First-principles data

With PBE+D3(BJ), we obtain for a sheet of 2H-TaS2 [P63/mmc] (2 layers) a cleavage energy of 0.55 J/m2. With DFT-PBE, we obtain for the (001) facet of baddeleyite (zirconia) (d_slab = 10.4 Å) (remark: doubtful: it includes the strain energy of another functional's geometry) a surface energy of 1.20 J/m2. Experimentally, ZrO2 (monoclinic, P21/c) has a mean surface energy of 3.4 J/m² (surface enthalpy, anhydrous surface, averaged over facets, calorimetry on nanoparticles). Calculations on a (112̄0)-oriented Pb₄SnSe₅ surface [R3̄m, no. 166] (d_slab = 4.4 Å) with DFT (r2SCAN) (remark: doubtful: it includes the strain energy of another functional's geometry) yield a surface energy of 0.22 J/m2. Calculations on germanium nitride [I4̄3d, no. 220] with PET-OMat-S+D3(BJ) (machine-learned potential) yield a shear modulus (Hill average) of 96.62 GPa, a Young's modulus (Hill average) of 247.2 GPa, an elastic constant C11 of 259.7 GPa, an elastic constant C12 of 150.1 GPa, an elastic constant C44 of 141.2 GPa and a Poisson's ratio (Hill average) of 0.279. Experiment gives Ge3N4 (γ, spinel, Fd-3m) a shear modulus of 141 GPa (nanoindentation). With DFT-PBE, we obtain for La₉Pd₅Pt [P1, no. 1] a density of states within about 0.4 eV of the Fermi level of 1.014 states/eV per atom. Calculations on MgCdSi2As4 [I-4] with SevenNet-0 (machine-learned potential) yield a transverse speed of sound in a polycrystal of 2.178 km/s and an elastic Debye temperature of 250.8 K. With DFT-PBE, we obtain for a (010)-oriented Al₂GaP₂As surface [Imm2, no. 44] (d_slab = 5.9 Å) an ionization energy of 5.28 eV. With DFT (r2SCAN), we obtain for ordered Al₀.₅Ga₀.₅N [Pmc2₁, no. 26] (remark: doubtful: it includes the strain energy of another functional's geometry) an energy of mixing from GaN and AlN in the P63mc structure of 2.770 meV/atom. Calculations on Hf2Pt5NiSi8 [Pm] with DFT (LDA) yield a density of states within about 0.4 eV of the Fermi level of 0.488 states/eV per atom. Calculations on a 2D sheet of BiSbSeTe₂ [R3m, no. 160] (2L) with DFT (LDA) (remark: doubtful) yield an ionization energy of 5.08 eV. With PBEsol+D3(BJ), we obtain for a (010)-oriented LiBC₅ surface [Amm2, no. 38] (d_slab = 15.3 Å) an ionization energy of 5.02 eV. With r2SCAN+rVV10, we obtain for ordered K₀.₅Li₀.₅TaO₃ [R3, no. 146] (remark: doubtful: it includes the strain energy of another functional's geometry) a formation energy of -2.95 eV/atom. With hybrid DFT (HSE06), we obtain for ordered Mg₀.₈Cd₀.₂O [I4/m, no. 87] a calculated widest gap near the Fermi level of 3.809 eV and a calculated gap between filled and empty levels of 3.809 eV. Calculations on ordered Sc₀.₇₅Ga₀.₂₅N [Pm3̄m, no. 221] with DFT (LDA) (remark: doubtful: it includes the strain energy of another functional's geometry) yield a formation energy of -1.81 eV/atom. With GLLB-SC, we obtain for ordered Al₀.₅Ga₁.₅O₃ [R3, no. 146] a calculated band gap of 5.23 eV. As measured, Al0.5Ga1.5O3 (alloy, monoclinic beta, C2/m) has a band gap of 5.15 eV (film, XPS energy loss onset). Calculations on a (100)-oriented orthorhombic copper germanium selenide surface [Imm2, no. 44] (d_slab = 4.0 Å) with PBE+D3(BJ) (remark: doubtful: it includes the strain energy of another functional's geometry) yield a surface energy of 0.49 J/m2. Calculations on vanadium substituting for Ti (site 1 of 2) in ordered Hf₀.₂₅Zr₀.₂₅Ti₀.₅O₂ [Cmm2, no. 35] (12.5% V-doped) with DFT (r2SCAN) yield a lattice constant a of 6.657 Å, a lattice constant b of 6.682 Å, a lattice constant c of 6.206 Å, a mean distance from the doped site to its 6 nearest neighbours of 1.957 Å and a change in volume per atom of -0.310 %. Calculations on the (11-20) surface of Zn2SeS [P3m1] (7.8 Å film) with PET-MAD-S 1.6 (machine-learned potential) yield a surface energy of 0.41 J/m2. Calculations on the (100) surface of NaCuSe [P4/nmm] (10.1 Å film) with DFT (r2SCAN) yield an ionization energy of 3.59 eV. Calculations on ordered AlP₀.₁₂₅As₀.₈₇₅ [Cm, no. 8] with GFN1-xTB (tight binding) yield a bulk modulus of 68 GPa. Calculations on YTaC₂ [R3̄m, no. 166] with DFT (r2SCAN) yield a volume of 13.2 Å³/atom. Calculations on a 2D sheet of indium monosulfide [P6₃/mmc, no. 194] (2L) with PBE+D3(BJ) yield a calculated smallest direct gap of 1.426 eV. Experiment gives bulk InS (orthorhombic, Pnnm) a smallest direct gap of 2.58 eV (single crystal, 10 K, optical absorption). Calculations on Ge3Si3N8 [R3] with HSE06@PBE yield a calculated widest gap near the Fermi level of 4.452 eV and a calculated gap between filled and empty levels of 4.452 eV. Calculations on Zr₂CO [P4/mmm, no. 123] with DFT (r2SCAN) (remark: doubtful: it includes the strain energy of another functional's geometry) yield a formation energy of -1.92 eV/atom.